Computed values

* HgCu2GeSSe3(010) surface in Cm, no. 8, slab thickness = 12.1 Å: r²SCAN ionization potential (IP) 5.50 eV
* LaYO3 (lanthanum yttrium oxide) in Imma, no. 74, Lu substitutional on La, 1 out of 6: r²SCAN unit cell dimension a 5.995 Å, lattice parameter b 8.674 Å, lattice parameter c 5.879 Å, average distance from the dopant site to its 5 nearest neighbors 2.262 Å, change in average atomic volume -1.128 %
* Ga2InP3(100) surface in C2, no. 5, slab thickness = 17.7 Å: r2SCAN+D3(BJ)-ATM+SOC electron affinity (EA) 3.93 eV
* Al2PAs in Pca21, (100) surface, 13.6 Å film: LDA ionization potential (IP) 5.61 eV
* orthorhombic calcium titanium oxide(001) surface, slab thickness = 5.3 Å: HSEsol ionization potential (IP) 7.05 eV
* MoP2 (molybdenum diphosphide) in Cmc21, no. 36, Ag substitutional on Mo, 1 out of 12: r²SCAN energy of substitution 4.11 eV
* monoclinic hafnium dioxide in P21/c, no. 14, Mg substitutional on Hf, 1 out of 8: mBEEF calculated widest band gap in the vicinity of the Fermi level 3.857 eV, calculated energy gap between occupied and unoccupied states 0.541 eV [experiment: undoped HfO2 (monoclinic, P21/c): band gap = 6.0 eV (approximate)]
* rhombohedral double perovskite TaBiBa2O6: DD-RSH-CAM calculated widest band gap in the vicinity of the Fermi level 4.337 eV, calculated energy gap between occupied and unoccupied states 4.337 eV [experiment: TaBiBa2O6 (R-3): band gap = 3.2 eV (film, 40 nm, optical absorption)]
* WSi2C3, (010)-oriented film, ~14 Å thick, indexed on the ordered crystal's axes, outermost C replaced by Sn: GGA-PBEsol electron work function 4.06 eV
* Sn3IrLa3Ge2(10-10) surface in P-62m, no. 189, slab thickness = 19.8 Å: mBEEF (remark: doubtful: the cells may differ in a second way, such as a distortion that only some of them made, so their differences needn't come from the stated change) electron work function 2.80 eV
* Au5Sc in P-62m, no. 189: PET-OMAD-S (machine-learned potential) C44 34.35 GPa, Hill-averaged Poisson ratio 0.374, longitudinal wave velocity of the polycrystalline aggregate 3.471 km/s, transverse wave speed cT in a polycrystalline solid 1.555 km/s, θD from the mean sound velocity 202.0 K
* omega-titanium, substitutional Nb (11-fold site), 1 out of 48: GGA-PBEsol electronic density of states near the Fermi level (within about 0.4 eV) 1.167 states/eV per atom
* Pd2ScLa(110) surface in P4/mmm, no. 123, slab thickness = 11.9 Å: MGGAC calculated bandgap 0.00 eV
* HgCd4MgTe6 in Cm, no. 8, neutral Cd vacancy (site 3 of 4), 36-atom supercell: r²SCAN calculated widest band gap in the vicinity of the Fermi level 1.121 eV, calculated energy gap between occupied and unoccupied states 0.000 eV
* Cs3IrH6 in Fm-3m, (110) surface, 12.7 Å film: r²SCAN calculated minimum vertical band gap 2.166 eV
* AgNiMg2 in P4/mmm, no. 123, Au substitutional on Ag, 1 out of 8: HSE06 electronic density of states near the Fermi level (within about 0.4 eV) 0.327 states/eV per atom
* La3P2S(11-20) surface in P-3m1, no. 164, slab thickness = 10.5 Å: r2SCAN+SOC electron work function 2.67 eV
* Co7Ta in Fm-3m, no. 225, Mo substitutional on Ta, 1 out of 4: SevenNet-l3i5 (machine-learned potential) energy of substitution 0.84 eV
* SnSrS2(100) surface in Pmn21, no. 31, slab thickness = 10.4 Å: HSE06 electron affinity (EA) 3.04 eV
* Zn2MnN3(100) surface in Cmc21, no. 36, slab thickness = 4.7 Å: r²SCAN (remark: not the ground state) ionization potential (IP) 4.42 eV
* Pt4ScMgSi2 in Amm2, no. 38, Au substitutional on Pt (site 2 of 2), 1 out of 12: r²SCAN electronic density of states near the Fermi level (within about 0.4 eV) 0.273 states/eV per atom
* SnAuLa(110) surface in F-43m, no. 216, slab thickness = 7.3 Å: r²SCAN mean NN distance 2.905 Å, film thickness (nucleus to nucleus) 5.697 Å, shortest interatomic distance 2.757 Å
* TaNbO5 in Cc, Re substituting for Ta, 1 in 4: r²SCAN calculated energy gap between occupied and unoccupied states 0.459 eV
* HfTi2Zn3 in P4/mmm, neutral Hf-on-Ti antisite, 24-atom cell: HSE06 calculated energy gap between occupied and unoccupied states 0.000 eV
* HgZn4S3Te2 in R3m: GGA-PBEsol V/N 23.9 Å^3/atom
* Au2Pd8Te(110) surface in C2/m, no. 12, slab thickness = 7.8 Å: r²SCAN surface energy γ 1.46 J/m2
* SnHf2SSe5 in P3m1, no. 156, Al substitutional on Sn, 1 out of 4: r2SCAN+D3(BJ) unit cell dimension a 3.725 Å, lattice parameter c 18.58 Å, average distance from the dopant site to its 6 nearest neighbors 2.584 Å, change in average atomic volume -1.445 %
* Pt2FeZr5(100) surface in Pbam, no. 55, slab thickness = 10.7 Å: GGA-PBEsol electron work function 3.26 eV
* Sn2Ir in Fm-3m, no. 225, Bi substitutional on Sn, 1 out of 16: optB88-vdW (remark: doubtful: it includes the strain energy of another functional's geometry) energy of substitution 0.50 eV
* MoVS3Te in P-6m2: r2SCAN+D3(BJ) electronic density of states near the Fermi level (within about 0.4 eV) 0.325 states/eV per atom, spin polarisation in the vicinity of the Fermi level -26.34 %, largest single-site spin moment (m_max) 0.969 μB
* CrFe2Rh3 in Cmmm, (010) surface, 16.8 Å film: r²SCAN (remark: doubtful: it includes the strain energy of another functional's geometry) surface energy γ 1.81 J/m2
* ZnAu2Pd9 in P4/mmm, no. 123, Ag substitutional on Pd (site 2 of 4), 1 out of 36: r²SCAN energy of substitution -0.12 eV